| formula | space group | case | theory | average volume per atom [Å3/atom] | measured |
|---|---|---|---|---|---|
| VBiO₅ | C2/c, no. 15 | - | PET-OMAD-S (machine-learned potential) | 15.8 | - |
| TaTi₂C₃ | P6̄m2, no. 187 | - | SevenNet-l3i5 (machine-learned potential) | 11.0 | - |
| AgCuZnAl | P4mm, no. 99 | - | r2SCAN meta-GGA | 14.2 | - |
| RbNaZn2P2 | P-3m1 | - | HSE06 hybrid DFT | 23.3 | - |
| Nb₃Ru | Fm3̄m, no. 225 | - | r2SCAN meta-GGA | 16.6 | - |
| CsKAgSb | Ama2 | - | DFT (PBEsol) | 37.1 | - |
| Ti₂Ge₅C₇ | R3m, no. 160 | under biaxial strain of -2.4% in the (0001) plane | GFN1-xTB (tight binding) | 11.8 | - |
| In₃Al₂P₄Sb | R3m, no. 160 | - | r2SCAN+D3(BJ)-ATM | 24.9 | - |
| RbTl2TaO4 | Cm | - | HSE06 hybrid DFT | 23.2 | - |
| LuOs2Si2 | I4/mmm | - | DFT (PBEsol) | 16.0 | - |
| Y₂ZrN₃ | C2/m, no. 12 | - | MACE-MPA-0 (machine-learned potential) | 13.8 | - |
| BaAsBS₄ | C2/m, no. 12 | - | DFT (PBEsol) | 24.4 | - |
| LiO | P4₂/mnm, no. 136 | under an applied pressure of 12 GPa | r2SCAN-L | 7.7 | LiO (P63/mmc) at ambient pressure: volume = 8.47 Å³/atom (diffraction) |
| RuPdNi₂Si₂ | P4mm, no. 99 | - | rMS-RPBEl | 12.3 | - |
| Mg2SnGeO6 | C2/m | - | SCAN+rVV10 | 9.9 | - |
| TiTaWAg | P4mm | - | r2SCAN meta-GGA | 16.9 | - |
| chalcopyrite BeSiAs₂ | - | - | DFT-LDA | 18.4 | - |
| LaInGa | P3m1, no. 156 | - | BEEF-vdW | 27.5 | - |
| Mg₂Hg₂Se₃Te | P3m1, no. 156 | under biaxial strain of +2% in the (0001) plane | vdW-DF3-opt1 | 30.1 | - |
| Ga₂AlAs₃ | I4̄m2, no. 119 | under an applied pressure of 0.5 GPa | DFT (PBEsol) | 22.6 | - |
| LiThNSe | R-3m | - | PBE0-1/3 | 18.9 | - |
| TiPdGe | P6̄2m, no. 189 | - | PET-MAD-S 1.6 (machine-learned potential) | 15.5 | volume = 15.52 Å³/atom (293 K, diffraction) |
| SrRh2B2N | I4/mmm | at 5 GPa | r2SCAN meta-GGA | 12.2 | - |
| CaPd₂Ga₃ | P6/mmm, no. 191 | - | TM | 17.3 | - |